With SCAN, we obtain for RuPt2Ni [P4/mmm, tetragonal] an electronic DOS in a window of about ±0.2 eV centered on the Fermi energy of 1.359 states/eV per atom.
With DFT (PBE), we obtain for Hf2Zr3CN4 [I4mm, tetragonal] an electronic DOS in a window of about ±0.2 eV centered on the Fermi energy of 0.310 states/eV per atom.
Calculations on Co3NiSi4 [R3, rhombohedral] (uniaxial [1-100] strain of +3%, laterally clamped) with DFT (PBE) yield an electronic DOS in a window of about ±0.2 eV centered on the Fermi energy of 0.411 states/eV per atom and a uniaxial stress (tension positive) of 9.486 GPa.
With LAK, we obtain for ZrNbC2 [R-3m, rhombohedral] an electronic DOS in a window of about ±0.2 eV centered on the Fermi energy of 0.256 states/eV per atom.
With DFT (PBEsol), we obtain for MgHg2ZnO4 [Pmmm, orthorhombic] (P = 3 GPa) an electronic DOS in a window of about ±0.2 eV centered on the Fermi energy of 0.164 states/eV per atom.
With PBE+D3(BJ), we obtain for AgInOSe [Pmm2, orthorhombic] (P = 2 GPa) an electronic DOS in a window of about ±0.2 eV centered on the Fermi energy of 0.322 states/eV per atom.
With DFT (LDA), we obtain for TiTaAl6 [Cmmm, orthorhombic] (under biaxial strain of +1.5% in the (001) plane) an electronic DOS in a window of about ±0.2 eV centered on the Fermi energy of 0.293 states/eV per atom, an energy relative to the unstrained structure of 6.729 meV per atom and a ⟨σ∥⟩ (tension positive) of 4.757 GPa.
With PW91, we obtain for MnFe [Pm-3m, cubic] an electronic DOS in a window of about ±0.2 eV centered on the Fermi energy of 1.021 states/eV per atom, an average Fermi velocity of 3.315 10⁵ m/s, a degree of spin polarisation around EF of 55.75 % and a largest local magnetic moment (spin contribution) of 1.582 μB.
Calculations on Al2B2N3P [P3m1, trigonal] with r2SCAN+rVV10 yield an electronic DOS in a window of about ±0.2 eV centered on the Fermi energy of 0.211 states/eV per atom.
Calculations on δ-HfN with DFT (r2SCAN) yield an electronic DOS in a window of about ±0.2 eV centered on the Fermi energy of 0.295 states/eV per atom, an average Fermi velocity of 11.21 10⁵ m/s, a Voigt–Reuss–Hill shear modulus of 168.4 GPa, a Young's modulus (Voigt–Reuss–Hill average) of 423.7 GPa, a stiffness matrix element C11 of 628.9 GPa and a stiffness matrix element C12 of 123.6 GPa. In the lab, HfN (Fm-3m) shows a shear modulus of 174 GPa (rock salt), a Young's modulus of 530 GPa (fcc), a C11 of 679 GPa (rock salt) and a C12 of 119 GPa (295 K, neutron scattering).
Calculations on BiVS4 [P-6m2] (-2.4% uniaxial strain along [1-100]) with PBE+D3(BJ) yield an electronic DOS in a window of about ±0.2 eV centered on the Fermi energy of 0.630 states/eV per atom, a degree of spin polarisation around EF of -21.39 %, a largest local magnetic moment (spin contribution) of 0.834 μB, an energy relative to the unstrained structure of 2.966 meV per atom and a uniaxial stress (tension positive) of -2.004 GPa.
Calculations on RhPtGa2 [P4/mmm] with MS2 yield an electronic DOS in a window of about ±0.2 eV centered on the Fermi energy of 0.438 states/eV per atom and an average Fermi velocity of 5.432 10⁵ m/s.